Simulation summary

Calculations on AlCNi3 (Pm-3m, No. 221) (under uniaxial strain of +1.5% in the [110] direction) with DFT (PBEsol) yield a density of 6.837 g/cm³, a mean distance to the nearest neighbour of 2.017 Å, a shortest distance from C to its first shell of neighbours of 1.863 Å, a longest distance from C to its first shell of neighbours of 1.872 Å and a mean transverse strain of -0.543 %. With DFT (PBEsol), we obtain for Al2B2N3As (P3m1, No. 156) a density of 3.890 g/cm³, a mean distance to the nearest neighbour of 1.716 Å, a lattice constant a of 3.079 Å, a lattice constant c of 10.01 Å and a mean distance from the As site to its 3 nearest neighbours of 1.984 Å. Calculations on PdCoSi2 (P21/m, No. 11) with DFT (PBE) yield a density of 6.888 g/cm³, a mean distance to the nearest neighbour of 2.328 Å, a lattice constant a of 5.413 Å, a lattice constant b of 3.292 Å, a lattice constant c of 5.996 Å and a β of the conventional cell of 90.94 °. With DFT (PBE), we obtain for NaSnIBr2 (P4/mmm, No. 123) a density of 3.373 g/cm³, a mean distance to the nearest neighbour of 3.186 Å, a lattice constant a of 5.794 Å, a lattice constant c of 6.284 Å and a mean distance from the I site to its 2 nearest neighbours of 3.142 Å. Calculations on SbAlP2 (R3m, No. 160) with DFT (PBE) yield a density of 3.268 g/cm³, a mean distance to the nearest neighbour of 2.440 Å, a lattice constant a of 3.879 Å, a lattice constant c of 24.64 Å and a mean distance from the Sb site to its 4 nearest neighbours of 2.909 Å. With DFT (PBE), we obtain for InLiS (P4/mmm, No. 123) a density of 3.814 g/cm³, a mean distance to the nearest neighbour of 2.559 Å, a lattice constant a of 3.551 Å, a lattice constant c of 5.309 Å and a mean distance from the S site to its 6 nearest neighbours of 2.559 Å. With PBE+D3(BJ), we obtain for ordered MoS0.5Se1.5 (P3m1, No. 156) a density of 6.703 g/cm³, a mean distance to the nearest neighbour of 2.485 Å, a lattice constant a of 3.242 Å, a lattice constant c of 12.54 Å and a mean distance from the Mo site to its 6 nearest neighbours of 2.495 Å. With DFT (PBEsol), we obtain for PbCa3O4 (C2/m, No. 12) a density of 5.577 g/cm³, a mean distance to the nearest neighbour of 2.377 Å, a lattice constant a of 11.48 Å, a lattice constant b of 3.439 Å, a lattice constant c of 6.003 Å and a β of the conventional cell of 100.4 °. With rev-vdW-DF2, we obtain for ordered SnS0.5Se0.5 (Pmn21, No. 31) a density of 5.579 g/cm³, a mean distance to the nearest neighbour of 2.716 Å, a lattice constant a of 4.109 Å, a lattice constant b of 11.46 Å, a lattice constant c of 4.405 Å and a mean distance from the Sn site to its 3 nearest neighbours of 2.746 Å. Calculations on gamma′-trinickel aluminide (Pm-3m, No. 221) (under uniaxial strain of +0.8% in the [001] direction) with DFT (PBEsol) yield a density of 7.724 g/cm³, a mean distance to the nearest neighbour of 2.481 Å, a shortest distance from Al to its first shell of neighbours of 2.481 Å, a longest distance from Al to its first shell of neighbours of 2.494 Å and a mean transverse strain of -0.306 %. In experiments on unstrained Ni3Al (Pm-3m), the density is 7.5 g/cm³. With DFT (PBEsol), we obtain for HfZr4WN6 (Pm, No. 6) a density of 9.870 g/cm³, a mean distance to the nearest neighbour of 2.218 Å, a lattice constant a of 5.499 Å, a lattice constant b of 3.195 Å, a lattice constant c of 7.770 Å and a β of the conventional cell of 90.24 °. Calculations on AgAlZr2O6 (P4/mmm) with DFT (PBE) yield a density of 5.152 g/cm³, a mean distance to the nearest neighbour of 2.168 Å, a lattice constant a of 4.028 Å, a lattice constant c of 8.208 Å and a mean distance from the Zr site to its 6 nearest neighbours of 2.058 Å. With DFT (PBEsol), we obtain for Ba2ZrNbO6 (P4/mmm) a density of 6.506 g/cm³, a mean distance to the nearest neighbour of 2.223 Å, a lattice constant a of 4.134 Å, a lattice constant c of 8.286 Å and a mean distance from the Nb site to its 6 nearest neighbours of 2.052 Å. With DFT (PBE), we obtain for MoTaSi2 (R-3m, No. 166) a density of 8.445 g/cm³, a mean distance to the nearest neighbour of 2.523 Å, a lattice constant a of 3.616 Å, a lattice constant c of 17.35 Å and a mean distance from the Mo site to its 6 nearest neighbours of 2.506 Å. With DFT (PBE), we obtain for Pb2SnTiO6 (R3m, No. 160) a density of 8.341 g/cm³, a mean distance to the nearest neighbour of 2.082 Å, a lattice constant a of 5.736 Å and a lattice constant c of 14.19 Å. With DFT-LDA, we obtain for MgZn2O3 (Cm, No. 8) (Cm ordering, 39% unlike pairs) a density of 4.931 g/cm³, a mean distance to the nearest neighbour of 1.944 Å, a lattice constant a of 11.68 Å, a lattice constant b of 3.217 Å, a lattice constant c of 7.514 Å and a β of the conventional cell of 104.3 °. Calculations on CoPt2Ni9 (P4/mmm, No. 123) with DFT (PBE) yield a density of 11.48 g/cm³, a mean distance to the nearest neighbour of 2.517 Å, a lattice constant a of 3.619 Å, a lattice constant c of 10.79 Å and a mean distance from the Co site to its 12 nearest neighbours of 2.503 Å. With DFT (PBEsol), we obtain for Pb2ZrTiO6 (R3m) a density of 8.103 g/cm³, a mean distance to the nearest neighbour of 2.054 Å, a lattice constant a of 5.705 Å, a lattice constant c of 14.16 Å and a shortest distance from Pb to another atom of 2.455 Å. With DFT (PBEsol), we obtain for GdFe5 (P6/mmm, No. 191) a density of 8.923 g/cm³, a mean distance to the nearest neighbour of 2.477 Å, a lattice constant a of 4.914 Å, a lattice constant c of 3.884 Å and a mean distance from the Fe site to its first shell of neighbours of 2.422 Å. When GdFe5 (P6/mmm) is measured, a = 4.92, c = 4.11 Å (diffraction). Calculations on Li3BaGaTe4 (P-43m, No. 215) with DFT (PBEsol) yield a density of 4.182 g/cm³, a mean distance to the nearest neighbour of 2.797 Å, a lattice constant a of 6.643 Å and a mean distance from the Ba site to its 10 nearest neighbours of 3.243 Å. Calculations on CoZnSi2As2 (R3m, No. 160) with DFT (PBEsol) yield a density of 5.728 g/cm³, a mean distance to the nearest neighbour of 2.419 Å, a lattice constant a of 3.889 Å, a lattice constant c of 21.93 Å and a mean distance from the Zn site to its 8 nearest neighbours of 2.642 Å. With DFT-LDA, we obtain for ordered GaP0.5As0.5 (Ima2, No. 46) a density of 4.909 g/cm³, a mean distance to the nearest neighbour of 2.360 Å, a lattice constant a of 7.772 Å, a lattice constant b of 7.773 Å and a lattice constant c of 10.99 Å. Calculations on B2NP (P-4m2, No. 115) with DFT (PBEsol) yield a density of 3.211 g/cm³, a mean distance to the nearest neighbour of 1.728 Å, a lattice constant a of 2.886 Å, a lattice constant c of 4.134 Å and a mean distance from the B site to its 4 nearest neighbours of 1.781 Å. Calculations on RuIrAg2Al5 (Pmm2, No. 25) with DFT (PBEsol) yield a density of 6.614 g/cm³, a mean distance to the nearest neighbour of 2.525 Å, a lattice constant a of 4.207 Å, a lattice constant b of 4.291 Å, a lattice constant c of 8.955 Å and a mean distance from the Ag site to its first shell of neighbours of 2.681 Å.